{"compound": "stishovite (SiO₂)", "expt.": "optical gap = 8.75 eV (single crystal, 290 K, optical absorption threshold)", "method": "r2SCAN", "calculated least direct gap [eV]": 6.51}
{"compound": "Sc₅Sb₄Te", "space_group": "Immm", "system": "interstitial H atom", "method": "r2SCAN+rVV10", "binding energy of one added H atom [eV]": -0.80, "volume that one added H atom takes up [Å³]": 3.7, "change of the cell's net moment with one H atom added [μB]": 0.00}
{"compound": "Cd₃(SH)S₂Cl", "space_group": "Pm", "system": "(001) slab", "method": "r2SCAN+rVV10", "remark": "from the mean of two unlike faces", "semilocal electron affinity [eV]": 4.72, "semilocal ionisation energy [eV]": 6.79}
{"compound": "AgInSeS", "space_group": "I2₁2₁2₁", "method": "HSE06", "calculated band gap [eV]": 1.23}
{"compound": "BeHgSi₂As₄", "space_group": "I4̄", "method": "HSE06", "net magnetic moment [μB/atom]": 0.00}
{"compound": "LiAl₅Sb₅I", "space_group": "Pmn2₁", "method": "r2SCAN+rVV10", "formation energy [eV/atom]": -0.40}
{"compound": "Sr₃Ir₈Ge₇Si", "space_group": "Amm2", "method": "r2SCAN", "net magnetic moment [μB/atom]": 0.00}
{"compound": "TlSbO₃", "space_group": "Fd3̄m", "system": "(331) slab", "method": "r2SCAN+rVV10", "surface energy [J/m2]": 1.04}
{"compound": "Sr₂MgSbO₅F", "space_group": "Pc", "system": "(010) slab", "method": "r2SCAN", "surface energy [J/m2]": 1.32}
{"compound": "Cd15AlGe15BiAs32", "space_group": "P1", "method": "HSEsol", "formation energy [eV/atom]": -0.11}
{"compound": "In₂SiO₅", "space_group": "C2/c", "method": "r2SCAN+rVV10", "volume [Å³/atom]": 12.4}
{"compound": "Pr₄N₂F", "space_group": "R3̄m", "method": "PBEsol", "remark": "4f moments left out; the magnetic order is undecided", "largest atomic moment [μB]": 0.05, "magnetisation [T]": 0.05, "size of the spin polarisation at Fermi level [%]": 1}